DFT results

## H3AlO3 (P2_12_12_1, no. 19), under biaxial strain of +1% in the (001) plane
SCAN results
calculated smallest direct gap: 6.242 eV

## Ge7C (Pmn21)
PBEsol results
elastic Debye temperature: 369.8 K

## NaNiSe2 (C2/c, no. 15), under biaxial strain of +1% in the (001) plane
PET-OMat-S (machine-learned potential) results
remark: doubtful: it relaxed to a cell whose proportions differ from the given one's by over 8%
energy relative to the unstrained cell: 0.891 meV/atom
mean in-plane stress, positive in tension: 0.637 GPa

## α-vanadium pentoxide (Pmmn, no. 59), under biaxial strain of -3.6% in the (001) plane
r2SCAN results
lattice constant a: 3.421 Å
lattice constant b: 11.17 Å
lattice constant c: 4.603 Å
density: 3.434 g/cm³
mean distance to the nearest neighbour: 1.683 Å
shortest distance from V to its first shell of neighbours: 1.587 Å
experiment: V2O5 (Pmmn): a = 3.571, b = 11.544, c = 4.383 Å (diffraction, on the paper's own axes); unstrained V2O5 (Pmmn): density 3.357 g/cm³

## LiLaSb2 (P4/nmm, no. 129)
WC results
calculated band gap: 0.00 eV

## LaTiNO2 (Pmma), at 5 GPa
PBE results
hole mass (harmonic mean over directions): 0.454 m_e

## wurtzite indium antimonide
PBE results
bulk modulus: 36 GPa
experiment: InSb (zincblende, F-43m): bulk modulus 47 GPa

## Co2Si (Fm-3m), spins alternating (110) planes
PBE results
density: 6.625 g/cm³
mean distance to the nearest neighbour: 2.282 Å
experiment: Co2Si (Pnma): density 7.28 g/cm³ (273 K)

## Cd3HgS3Se (Pm, no. 6), under uniaxial strain of +3% in the [001] direction
PBE+D3 results
electron effective mass: 0.08 electron masses

## Re3Co5 (Pmm2, no. 25), under biaxial strain of -1.2% in the (010) plane
PBEsol results
volume: 11.8 Å³ per atom

## CsW3O9 (P6/mmm), at 2.5 GPa
PBEsol results
volume: 13.9 Å³ per atom

## LaCuSbCl (R3m, no. 160)
PBE results
volume: 38.0 Å³ per atom

## AgS (C2/c, no. 15)
LDA results
volume: 18.1 Å³ per atom

## ordered In0.5Ga0.5P (P3m1, no. 156), biaxially strained by +2.4% in the (0001) plane, cell otherwise fixed
HSE06@PBE results
calculated band gap: 1.11 eV
experiment: unstrained In0.5Ga0.5P (alloy, F-43m): band gap 1.9 eV (298 K, direct, random alloy (disordered Ga/In))

## ordered Ta0.5Nb0.5Ru (P4/mmm, no. 123), under biaxial strain of -3.6% in the (001) plane
LAK results
volume: 16.1 Å³ per atom

## GeSc2Te4 (R-3m, no. 166)
rVV10 results
lowest optical phonon at the zone centre (negative if imaginary): 41.33 cm⁻¹

## ordered LuIn1.5Al1.5 (Pmm2, no. 25)
WC results
remark: doubtful
density of states within about 0.2 eV of the Fermi level: 0.375 states/eV per atom

## Cu2InGaSe4 (I-4, no. 82), under biaxial strain of +1% in the (001) plane
PBE results
strain normal to the (001) plane: -1.180 %

## Cr2Mn3B2 (C2/c, no. 15)
PBE results
magnetic moment: 0.00 μB per atom

## AuInS2 (P3m1, no. 156)
PET-MAD-S 1.6 (machine-learned potential) results
volume: 24.5 Å³ per atom

## Al4PbSi (R3m, no. 160)
PBE results
density of states within about 0.2 eV of the Fermi level: 0.419 states/eV per atom

## beta-silicon nitride
PBE results
hole mass (harmonic mean over directions): 1.047 m_e

## dysprosium orthogallate (R3c, no. 161)
HSE06 results
magnetic moment: 1.00 μB per atom

## InAuO (Cmme, no. 67)
PBE results
density: 8.408 g/cm³
mean distance to the nearest neighbour: 2.157 Å
lattice constant a: 6.403 Å
lattice constant b: 8.471 Å
lattice constant c: 4.775 Å
mean distance from the Au site to its 2 nearest neighbours: 2.034 Å

## magnesium sulfide (P6_3mc, no. 186), under biaxial strain of +1% in the (0001) plane
B3LYP results
calculated band gap: 4.87 eV

## lithium metasilicate (Cmc2_1, no. 36), under biaxial strain of -0.8% in the (100) plane
PBE results
mean electronic relative permittivity: 2.717
long-wavelength refractive index (mean over directions): 1.648
experiment: unstrained Li2SiO3 (Cmc21): refractive index 1.591 (at 589 nm, least principal value, quoted from Merwin in Kracek)

## YScPt2Ga10 (Pmmm, no. 47)
optB88-vdW results
density of states within about 0.4 eV of the Fermi level: 0.367 states/eV per atom

## TiSi2O6 (C222, no. 21)
HSE06 results
calculated band gap: 5.80 eV

## rock salt strontium telluride, under uniaxial strain of -2.4% in the [001] direction
GW (G0W0 from PBE) results
calculated smallest direct gap: 3.640 eV
experiment: unstrained SrTe (Fm-3m): smallest direct gap 3.6 eV (optical spectroscopy)

## GeSi4C4Sn (P3m1, no. 156), under biaxial strain of -1% in the (10-10) plane
r2SCAN results
volume: 13.0 Å³ per atom

## VSiC2 (P3m1), -1.6% biaxial strain in the (0001) plane
PET-OMAD-S (machine-learned potential) results
energy relative to the unstrained cell: 6.976 meV/atom
mean in-plane stress, positive in tension: -6.518 GPa

## LaZrAl8 (C2/m, no. 12)
r2SCAN results
mean distance from the La site to its 20 nearest neighbours: 3.566 Å